Task: estimate the PBEsol result for Lu4AsP3 (space group Pm-3m).
Answer: computed VBM–CBM gap 0.00 eV

Q: What does MACE-MPA-0 (machine-learned potential) give for Ta3W2Mo4 (space group P-3m1)?
A: The lowest optical phonon frequency at Γ (imaginary shown as negative) is 113.9 cm⁻¹.

Task: estimate the PBEsol result for WKCsBr6 (space group F-43m) (remark: doubtful: a missing or small moment may come from starting with too little spin, or none).
Answer: N(E) within ~0.2 eV of E_F 1.123 states/eV per atom

Q: What does MACE-MPA-0 (machine-learned potential) give for In3GaN4 (space group P3m1)?
A: The formation energy per atom is -0.06 eV atom⁻¹.

Q: What does HSE06+D3(BJ) give for In4SSeTe4 (space group Cm) (remark: doubtful: it includes the strain energy of another functional's geometry)?
A: The formation energy per atom is -0.42 eV atom⁻¹.

Task: estimate the LDA result for RhFe4Cr (space group F-43m) (remark: doubtful).
Answer: N(E) within ~0.2 eV of E_F 0.949 states/eV per atom, spin polarization around the Fermi energy 29.29 %, Hill shear modulus 141.8 GPa, Hill Young's modulus E_H 357.8 GPa, second-order elastic constant C11 415.9 GPa and second-order elastic constant C12 166.9 GPa

Q: What does r²SCAN give for FeAcLiH6 (space group P3m1)?
A: The formation energy per atom is -0.44 eV atom⁻¹.

Task: estimate the HSE06 result for K2ZrTaN6 (space group Fm-3m).
Answer: N(E) within ~0.2 eV of E_F 1.015 states/eV per atom, second-order elastic constant C11 299.4 GPa, second-order elastic constant C12 51.86 GPa and second-order elastic constant C44 -135.1 GPa

Task: estimate the SevenNet-0 (machine-learned potential) result for Co6Fe3Al2In (space group Immm) (-2.25% uniaxial strain along [100]).
Answer: E_strain 3.002 meV atom⁻¹ and applied uniaxial stress (σ > 0 for tension) -3.508 GPa

Task: estimate the PBEsol result for InCa2 (space group P-62m).
Answer: volume 31.8 Å³/atom
Experimentally, InCa2 (Pnma) has a volume of 32.53 Å³/atom (diffraction).

Q: What does HSE06 give for Cd2PbSeTe2 (space group P3m1) (at 2 GPa)?
A: The computed VBM–CBM gap is 1.07 eV.

Q: What does r2SCAN+D3(BJ) give for SnTeSe (space group P3m1)?
A: The volume is 29.1 Å³/atom.

Task: estimate the PBEsol result for B2 RuV (-1.2% uniaxial strain along [111]).
Answer: volume 13.1 Å³/atom
When unstrained RuV (Pm-3m) is measured, the volume is 13.50 Å³/atom (diffraction).

Task: estimate the PBE0 result for InCd2LiSe4 (space group I-42m) (-3% biaxial strain in the (001) plane).
Answer: computed VBM–CBM gap 2.63 eV

Q: What does r²SCAN give for NiPdRu2SiGe3 (space group Pm)?
A: The volume is 14.5 Å³/atom.

Task: estimate the r2SCAN+D3(BJ) result for C8H6Br4 (space group P-1) (remark: doubtful).
Answer: directionally averaged hole effective mass (harmonic mean) 2.278 m0

Q: What does r²SCAN give for Mn3FePt4 (space group P4/mmm) (remark: not the ground state)?
A: The N(E) within ~0.2 eV of E_F is 0.369 states/eV per atom, the spin polarization around the Fermi energy is -39.24 %, the Hill shear modulus is 79.98 GPa, the Hill Young's modulus E_H is 209.6 GPa, the second-order elastic constant C11 is 288.5 GPa and the second-order elastic constant C12 is 106.5 GPa.

Q: What does TM give for CdZn4S2Se3 (space group Imm2)?
A: The directionally averaged hole effective mass (harmonic mean) is 0.321 m0.

Q: What does r2SCAN+rVV10 give for CaCu4In (space group F-43m) (at 2 GPa)?
A: The N(E) within ~0.2 eV of E_F is 0.431 states/eV per atom.

Q: What does r²SCAN give for In5CuNi2 (space group Imm2)?
A: The volume is 19.7 Å³/atom.

Q: What does HSE03 give for CrRaS2 (space group P4/nmm) (spins ferromagnetic)?
A: The largest on-site spin moment is 3.530 μB.

Q: What does PET-OMat-S (machine-learned potential) give for UCu2Ge2 (space group P4/nmm)?
A: The Hill shear modulus is 41.15 GPa, the Hill Young's modulus E_H is 109.2 GPa, the second-order elastic constant C11 is 145.8 GPa, the second-order elastic constant C12 is 76.38 GPa, the second-order elastic constant C13 is 89.32 GPa and the second-order elastic constant C33 is 142.3 GPa.

Task: estimate the r2SCAN+SOC result for PbIrBa (space group P4/nmm) (at 8 GPa).
Answer: volume 25.6 Å³/atom

Q: What does r²SCAN give for C4H9N5 (space group C2/c) (remark: doubtful)?
A: The directionally averaged hole effective mass (harmonic mean) is 3.601 m0.

Task: estimate the HSE06 result for PbPt10Si (space group Pmmm).
Answer: N(E) within ~0.4 eV of E_F 0.540 states/eV per atom

Q: What does HSE06 give for AlB3As4 (space group R3m) (+2% uniaxial strain along [1-100])?
A: The mean transverse normal strain is -0.281 %.

Task: estimate the vdW-DF3-opt2 result for Ga5InAl2As7Sb (space group Pm) (+1% uniaxial strain along [001]).
Answer: volume 24.8 Å³/atom

Q: What does SCAN give for InIr2Ti2 (space group P4/mbm)?
A: The computed VBM–CBM gap is 0.00 eV.

Task: estimate the PBEsol+SOC result for RhCo6Al (space group P-6m2).
Answer: N(E) within ~0.2 eV of E_F 1.283 states/eV per atom, largest on-site spin moment 1.472 μB and maximum absolute m_orb over all atomic sites 0.076 μB

Task: estimate the HSE06+D3 result for LaF2I (space group R-3m) (+1.5% biaxial strain in the (0001) plane).
Answer: computed direct band gap 4.915 eV

Q: What does r²SCAN give for SnCuPd2 (space group Fm-3m) (at 4 GPa)?
A: The cell length a is 6.217 angstrom, the density is 10.92 g cm⁻³ and the mean nearest-neighbor separation is 2.692 angstrom.
Experiment gives SnCuPd2 (cabriite) at ambient pressure a density of 10.7 g/cm³.

Task: estimate the HSE06 result for ZnAu2PdY4 (space group R-3m) (+2% uniaxial strain along [11-20]).
Answer: N(E) within ~0.2 eV of E_F 0.447 states/eV per atom